First-principles data

Calculations on rhombohedral ordered InAs<sub>0.2</sub>Sb<sub>0.8</sub> (R3m) with PET-OMAD-S (machine-learned potential) yield a lowest zone-center optical phonon frequency (negative if imaginary) of 25.33 cm⁻¹.

Calculations on rhombohedral AgGaSe<sub>2</sub> (R-3m) with MACE-MPA-0 (machine-learned potential) (remark: without LO-TO splitting) yield a maximum zone-center phonon frequency (no LO-TO splitting) of 166 cm⁻¹. When AgGaSe2 (I-42d) is measured, the highest zone-centre phonon is 252 cm⁻¹ (by infrared spectroscopy).

Calculations on trigonal KNaAsH (P3m1) (same cell size and shape as KNaPH) with vdW-DF2 (remark: without LO-TO splitting) yield a maximum zone-center phonon frequency (no LO-TO splitting) of 1825 cm⁻¹.

Calculations on MgSiO<sub>3</sub> post-perovskite with GGA-PBEsol yield a computed min. direct gap of 4.950 eV. Measurements on MgSiO3 (enstatite, Pbca) find a band gap of 8.8 eV (300 K, normal-incidence specular reflectance).

Calculations on monoclinic Cd<sub>4</sub>MgZnSe<sub>5</sub>Te (Cm) with r2SCAN-L (remark: doubtful: it includes the strain energy of another functional's geometry) yield a ΔE<sub>mix</sub> vs. Cm Cd<sub>4</sub>Zn<sub>2</sub>Se<sub>5</sub>Te and Cm Cd<sub>4</sub>Mg<sub>2</sub>Se<sub>5</sub>Te of 8.950 meV atom⁻¹.

With SevenNet-l3i5 (machine-learned potential), we obtain for cubic CdZrIrNi (F-43m) a bulk modulus of 160 GPa.

Calculations on Cu8Ga (I4/mmm) with r2SCAN+rVV10 yield a V/N of 11.6 A^3/atom.

With HSE, we obtain for orthorhombic Mg<sub>2</sub>AuIn (Cmmm) a computed band-gap energy of 0.00 eV.

Calculations on orthorhombic W<sub>2</sub>RuNi (Pmm2) (under uniaxial strain of -1% in the [001] direction) with r²SCAN yield a lowest zone-center optical phonon frequency (negative if imaginary) of 68.40 cm⁻¹.

With r²SCAN, we obtain for tetragonal ordered InP<sub>0.4</sub>As<sub>0.6</sub> (I-4m2) (same cell size and shape as In<sub>5</sub>P<sub>2</sub>Sb<sub>3</sub>) an average nearest-neighbour interatomic distance of 2.715 Å and an average nearest-neighbor distance at the 4-coordinate As site of 2.749 Å.

Calculations on orthorhombic PbSn<sub>3</sub>Se<sub>3</sub>S (Amm2) with SOGGA11 yield a ΔH<sub>f</sub> of -0.42 eV atom⁻¹.

Calculations on cubic NaCdP (F-43m) with SCAN+rVV10 yield a V/N of 21.1 A^3/atom.

With CHGNet 0.3.0 (machine-learned potential), we obtain for trigonal ordered Ga<sub>0.5</sub>Al<sub>0.5</sub>As (P3m1) (+1% (0001) biaxial strain) a V/N of 23.9 A^3/atom.

With HSE, we obtain for SrCaMgN6C6O6 (R3) a computed band-gap energy of 5.79 eV.

With SOGGA, we obtain for L12 Au<sub>3</sub>Cu an avg. Fermi velocity v<sub>F</sub> of 8.168 10⁵ m/s, an orientationally averaged unscreened plasma frequency of 6.856 eV and a direction-averaged ρλ of 11.19 10⁻¹⁶ Ω m².

With GGA-PBEsol, we obtain for rhombohedral Al<sub>4</sub>PAs<sub>2</sub>Sb (R3m) (under uniaxial strain of +2% in the [0001] direction) a computed band-gap energy of 0.28 eV.